Q: What does HSE06 give for Sc2ZrAuCu2Al3 in Amm2?
A: The calculated E_gap is 0.0 eV.

When IrMo3 (Pm-3n) at ambient pressure is measured, the band gap is 0 eV (a metal, no gap).
Task: estimate the PBEsol result for A15 IrMo₃ (at 5 GPa).
Answer: calculated E_gap 0.0 eV

Task: estimate the HISS result for Pb₅SnTe₆ in C2/m, No. 12 (biaxial ε∥ = +0.75%, (100) plane).
Answer: calculated E_gap 1.0 eV

Q: What does LDA give for C₄NbZr₃ in Pmmm, No. 47?
A: The calculated E_gap is 0.0 eV.

Q: What does RS-DDH give for AlGeP in P3m1, No. 156?
A: The calculated E_gap is 1.2 eV.

Task: estimate the HSE06 result for AsGa₅NP₃ in Imm2, No. 44.
Answer: calculated E_gap 1.3 eV

Experiment gives In0.5Ga0.5Sb (alloy, F-43m) a band gap of 0.34 eV.
Q: What does r2SCAN give for ordered In₀.₅Ga₀.₅Sb in P3m1, No. 156?
A: The calculated E_gap is 0.0 eV.

Task: estimate the HSE06 result for Ba2GaTaO6 in P4/mmm.
Answer: calculated E_gap 2.5 eV